We ran OFR2 on Hf3Si2 in P4/mbm and found that its volume is 18 Å³/atom.
We ran PET-OMat-S (machine-learned potential) on TiAgAu in I4mm and found that its volume is 17 Å³/atom.
When HfZrAl in P63/mmc is calculated with LDA, the volume is 19 Å³/atom.
We ran r2SCAN+D3(BJ) on AuAsS2 in Pm and found that its volume is 23 Å³/atom.
We ran HSE06 on MgGeZn2SO3 in Pmm2 and found that its volume is 17 Å³/atom.
We ran r2SCAN+SOC on Li3VS3Se in R3m and found that its volume is 27 Å³/atom.
We ran SevenNet-l3i5 (machine-learned potential) on In3Ga3AlP7 in R3m and found that its volume is 23 Å³/atom.
We ran r²SCAN on rock-salt AlN (-3.6% biaxial strain in the (001) plane) and found that its volume is 8 Å³/atom. Measurements on unstrained AlN (P63mc) find a volume of 10.43 Å³/atom (diffraction).